Calculated properties

According to Eliashberg theory (on r²SCAN's linear response, with PBEsol's spin-orbit correction), InAu<sub>2</sub>Sb [P-6m2] (spin-orbit: if heavy) has a superconducting temperature by isotropic Eliashberg theory of 0.7 K, a superconducting temperature by anisotropic Eliashberg theory in r2SCAN, with any correction for spin-orbit coupling of 0.8 K, an electron-phonon coupling λ of 0.54, a logarithmic mean energy of the phonons that couple in r2SCAN, with any correction for spin-orbit coupling of 7.0 meV, a Sommerfeld coefficient γ in r2SCAN, with any correction for spin-orbit coupling of 4.75 mJ/(mol K²) and a London penetration depth without defects in r2SCAN, with any correction for spin-orbit coupling of 40 nm.

At the r²SCAN, of the electrons alone, at long wavelengths level, LaO<sub>3</sub> [C2/m] shows a birefringence of 1.912 and a refractive index of 2.864.

At the r²SCAN+U level, CuBe3AlO5 [P3m1] shows a shear modulus of 116 GPa and a Young's modulus of 293 GPa.

At the DFT-r2SCAN level, ordered Cd<sub>0.25</sub>Zn<sub>0.75</sub>MnS<sub>2</sub> [Cmm2] shows a formation energy of -1.02 eV/atom.

At the PBE0 level, TlEr<sub>2</sub>W<sub>2</sub>O<sub>12</sub>As [C2/c] shows a density of 5.59 g/cm³ and an energy above competing phases of 8 meV/atom.

At the DFT-PBEsol level, Be<sub>15</sub>Pd<sub>2</sub>Fe [P3m1] shows a shear modulus of 131 GPa and a Young's modulus of 305 GPa.

At the DFT-r2SCAN level, the (210) surface of Pd4S [P-421c] shows a surface energy of 1.23 J/m2.

According to DFT-r2SCAN, Hf<sub>7</sub>CeO<sub>16</sub> [P2] has a volume of 12.6 Å³/atom.

At the r²SCAN+U level, NbTa<sub>3</sub>Cu<sub>2</sub>O<sub>11</sub> [Cc] (temperature: 300) shows a lattice thermal conductivity along c at 300 K by the Boltzmann equation in r2SCAN+U of 1.98 W/(m K).

At the DFT-r2SCAN level, NiCo3O7 [P-1] shows a formation energy of -1.13 eV/atom.

At the phonons alone in r²SCAN, at 300 K level, PdNi<sub>3</sub>Si<sub>4</sub> [Pm] shows a mean free path of electrons at 300 K in r2SCAN of 11.5 nm.

According to DFT-r2SCAN, 4H-Si [P63/mmc] has a volume of 20.1 Å³/atom. Measurements on Si (Fd-3m) find a volume of 20.02 Å³/atom (diffraction).

According to r²SCAN+rVV10, a (110) slab of PH<sub>4</sub>Br (phosphonium bromide) [P4/nmm] has a surface energy of 0.40 J/m2.

According to r²SCAN+rVV10, GaPO4 [I-4] has a shear modulus of 19 GPa and a Young's modulus of 47 GPa.

At the DFT-r2SCAN level, IrRu<sub>3</sub>Sn<sub>6</sub>LaTe<sub>6</sub> [R-3] shows a density of 8.38 g/cm³, an energy above competing phases of 40 meV/atom and a cohesive energy of 4.22 eV/atom.

At the AMSET without the carriers' screening of phonons (r²SCAN's bands fitted to HSE06's, with spin-orbit coupling) level, AuNa<sub>2</sub>P [Cmcm] (temperature: 600, bands: hse06, carriers: electrons, doping: 19) shows a mobility of electrons at 600 K by AMSET of 83 cm²/(V s), a mobility of electrons at 600 K by AMSET along the second-best axis of 28 cm²/(V s), a share of polar phonons in the pure crystal's scattering of electrons at 600 K of 97 %, a rate at which polar phonons scatter electrons in the pure crystal at 600 K of 101.6 per ps, a mobility with 10¹⁹ electrons per cm³ at 600 K by AMSET of 74 cm²/(V s) and a conductivity with 10¹⁹ electrons per cm³ at 600 K by AMSET of 118 S/cm.